Nb4AlSb2 (I4/mcm) | DFT-r2SCAN | total magnetic moment per atom: 0.00 μB/atom
Sc2Ir3Al (Cmmm), (100) slab | DFT-r2SCAN | WF: 4.44 eV
TbTi2Ga4 (I4/mmm) | DFT-r2SCAN | formation energy from the elements: -0.61 eV/atom
CrB-type VB (Cmcm), face: (0 1 0) | DFT-r2SCAN | area-weighted mean surface energy from the Wulff construction: 3.77 J m⁻² | Wulff area fraction of the main facet family: 53 % | flatness of the equilibrium crystal shape: 1.03 | elongation of the Wulff shape: 1.05 | Wadell sphericity of the Wulff polyhedron: 0.93 | energy of formation for a particle 5 nanometres in size: -0.647 eV/atom
Ga3AlN4 (Cm), Sb substitutional on Al (Sb_Al) | the study of a defect (r2SCAN, against HSE06's band edges) | defect formation energy at mid-gap under the most favorable growth conditions: 3.29 eV
MgGa5 (P6/mmm) | r2SCAN+rVV10 | total magnetic moment per atom: 0.00 μB/atom
SnO2 (Pbcn) | DFT-HSE06 | calculated min. direct gap: 3.02 eV | calculated energy gap including spin-orbit interaction: 3.02 eV [expt.: SnO2 (P42/mnm): band gap = 3.5 eV (n-type electrode); SnO2 (rutile, P42/mnm): band gap = 3.62 eV (298 K)]
BaNb2O6 (Pmma) | DFT-HSE06 | calculated VBM–CBM gap: 3.29 eV [expt.: BaNb2O6 (C2221): band gap = 3.84 eV (powder, diffuse reflectance)]